Computed values

formula	symmetry	case	observed	theory	remark	result
Sr2LaTaAs4	C2/m	(100) surface, 21.4 Å film	-	r2SCAN meta-GGA	doubtful	average DOS within approximately ±0.2 eV of the Fermi level 0.221 states/eV per atom
Ru₂Co₃Ir	P3̄m1, #164	(101̄0) slab, 9.1 Å slab	-	GGA-PBEsol	-	net magnetic moment μ 0.82 μ_B/atom
Nb₃ZrC₂N₂	P3m1, #156	neutral C-site vacancy (V_C) (next to 3 Nb and 3 Zr), periodic cell with 32 atoms	-	r2SCAN meta-GGA	-	average DOS within approximately ±0.4 eV of the Fermi level 0.376 states/eV per atom
w-boron nitride	P6₃mc, #186	(101̄0) slab, 6.6 Å slab	-	revPBE	-	ionization energy 5.76 eV
MnCdTe₂	P3̄m1, #164	-	-	GGA-PBE	-	atomic volume 26.8 Å³/atom
ordered RuGe₀.₅Si₀.₅	P2₁, #4	(001) slab, 4.8 Å slab	-	GGA-PBEsol	-	work function 4.81 eV
β-Ga2O3	C2/m	(100) surface, 18.2 Å film	bulk Ga2O3 (β, C2/m): optical gap = 4.7 eV (single crystal, (100) face, UV transmission)	DFT-LDA	-	computed electronic band gap 1.80 eV
H₃OF	Pnma, #62	ultrathin sheet, 2 monolayers	-	SevenNet-0+D3(BJ) (machine-learned potential)	-	cleavage energy 0.23 J/m²
ordered CsPbCl₁.₅Br₁.₅	Amm2, #38	-	-	PET-MAD-S 1.6 (machine-learned potential)	-	bulk modulus K 21 GPa
NbAlMg₂O₆	R3, #146	Al-site Ge (Ge_Al), 1 out of 4	-	GGA-PBE	-	cell spin magnetic moment 1 μB; largest local spin magnetic moment μ_spin 0.263 μB
ordered ZrGe₀.₅Si₁.₅	C2/m, #12	-	-	GGA-PBE	-	shortest nearest-neighbor distance 2.427 angstrom
ordered Sn₀.₅Ge₀.₅Se₀.₅Te₀.₅	R3m, #160	(112̄0) slab, 10.6 Å slab	-	HSE06 hybrid DFT	-	ionization energy 4.98 eV
NiCoSi₂	Pmc2₁, #26	(010) slab, 23.0 Å slab	-	rev-vdW-DF2	-	computed electronic band gap 0.00 eV
zinc tin arsenide	P3m1, #156	(112̄0) slab, 6.3 Å slab	bulk ZnSnAs2 (I-42d): band gap = 0.75 eV	DFT-LDA	-	computed electronic band gap 0.00 eV
AlAg	R3̄m, #166	(101̄1) slab, 5.1 Å slab	-	DFT-LDA	doubtful	average DOS within approximately ±0.2 eV of the Fermi level 0.359 states/eV per atom
Bi4Sb2Te9	C2/m	sheet, 2 layers	-	rVV10	doubtful	cleavage energy 0.39 J/m²
monoclinic zirconia	-	(010) slab, 5.2 Å slab	-	GGA-PBEsol	-	mean nearest-neighbour distance 1.965 angstrom; separation of the film's two opposite outermost atomic planes 4.134 angstrom; shortest nearest-neighbor distance 1.915 angstrom
FeLiSSe	P3m1, #156	(112̄0) slab, 5.3 Å slab	-	r2SCAN meta-GGA	doubtful	average DOS within approximately ±0.2 eV of the Fermi level 0.912 states/eV per atom
BiSbTe₃	-	neutral Bi-site vacancy (V_Bi) in a sheet, periodic cell with 20 atoms	-	GGA-PBEsol	doubtful: the cell, or its vacuum, may be too small for this result	z_max − z_min of the atomic positions 7.883 angstrom; mean outward relaxation of the nearest neighbours around the defect 0.182 angstrom; maximum host-atom displacement Δr_max 2.385 angstrom
brucite-type H₂FeO₂	-	-	ordered moment = 3.5 μB (for Fe, 10 K, neutron powder diffraction)	LDA+U	-	largest local spin magnetic moment μ_spin 3.610 μB
Mo4S3Se2Te3	P3m1	Fe substituting for Mo (site 2 of 4), 1 in 12	-	DFT-LDA	doubtful: the moment doesn't fit the electron count, so bands are partly filled on this k-mesh	cell spin magnetic moment 1.681 μB; largest local spin magnetic moment μ_spin 1.289 μB
rock-salt NaCl	Fm-3m	(110) surface, 5.9 Å film	NaCl (Fm-3m): surface energy = 0.3 J/m² (in air, splitting)	PET-OMat-S (machine-learned potential)	-	surface energy γ 0.33 J/m²
ordered Zr₀.₂₅Ti₀.₇₅O₂	I4̄2m, #121	-	-	GGA-PBE	doubtful: the cell and its end members may not have kept one structure	ΔE_mix vs. P42/nmc ZrO₂ and P42/nmc TiO₂ -6.842 meV atom⁻¹
Sn₄Ni₃Co₃Te₂S₂	Cm, #8	-	-	SevenNet-l3i5 (machine-learned potential)	doubtful: it relaxed to a cell whose proportions differ from the given one's by over 8%	bulk modulus K 57 GPa